- K2SiH6 (P-3m1): DFT-PBEsol volume per atom 11.9 Å³ per atom
- Zr2Pt2SnSi (R3m): DFT (r2SCAN) volume per atom 20.3 Å³ per atom
- Na2Li2V4Se5S3 (Cm): DFT (r2SCAN) volume per atom 17.0 Å³ per atom
- InAlTe3 (Cc): DFT (r2SCAN) volume per atom 35.0 Å³ per atom
- Zr3RhGa5 (P-62m): PET-OMat-S (machine-learned potential) volume per atom 17.6 Å³ per atom
- Rb2TeAt6 (I4/m): hybrid DFT (HSE06) volume per atom 48.5 Å³ per atom
- MgInBr3 (Pnma): DFT (r2SCAN) volume per atom 29.5 Å³ per atom [observed: volume 28.69 Å³/atom (diffraction)]
- BaZnO2 (P3_121): DFT-PBEsol volume per atom 16.5 Å³ per atom [observed: volume 17.00 Å³/atom (diffraction)]
- TiPdNiAu (I-4m2): DFT-PBEsol volume per atom 14.1 Å³ per atom
- BaPd2Ga (Pmmn): SevenNet-l3i5 (machine-learned potential) volume per atom 24.5 Å³ per atom
- pyrochlore Sc2Si2O7: rSCAN volume per atom 9.1 Å³ per atom [observed: Sc2Si2O7 (C2/m): volume 11.47 Å³/atom (diffraction)]
- InGaS2 (P2_1/m): PET-OMat-S (machine-learned potential) volume per atom 29.5 Å³ per atom
- Zr3CN (Imm2): DFT-PBEsol volume per atom 14.8 Å³ per atom
- ZrTa2Nb3 (P4/mmm): DFT (r2SCAN) volume per atom 18.8 Å³ per atom
- Ca4Ag3AuPb8 (I-42m): DFT (r2SCAN) volume per atom 26.5 Å³ per atom
- TaNbSn2S4Se4 (P-1): r²SCAN+D3(BJ) volume per atom 23.6 Å³ per atom
- VCrFe5 (I4mm): DFT (r2SCAN) (remark: doubtful) volume per atom 11.8 Å³ per atom
- SnGeSeTe (R3m): PET-MAD-S 1.6 (machine-learned potential) (remark: doubtful: it relaxed to a cell whose proportions differ from the given one's by over 8%) volume per atom 28.5 Å³ per atom
- K2LiInAs2 (Cmce): hybrid DFT (HSE06) volume per atom 26.9 Å³ per atom [observed: volume 26.55 Å³/atom (diffraction)]
- MgCdSSe (Pm): DFT-PBEsol volume per atom 25.3 Å³ per atom
- HfTiV2Ge2 (Cmcm): DFT-PBEsol volume per atom 15.5 Å³ per atom
- Sr2CrN3 (P-1): hybrid DFT (HSE06) volume per atom 15.4 Å³ per atom [observed: volume 15.60 Å³/atom (173 K, diffraction)]
- perovskite InCrO3: DFT (r2SCAN) (remark: not the ground state) volume per atom 10.5 Å³ per atom
- LuS2 (C2/m): hybrid DFT (HSE06) volume per atom 21.8 Å³ per atom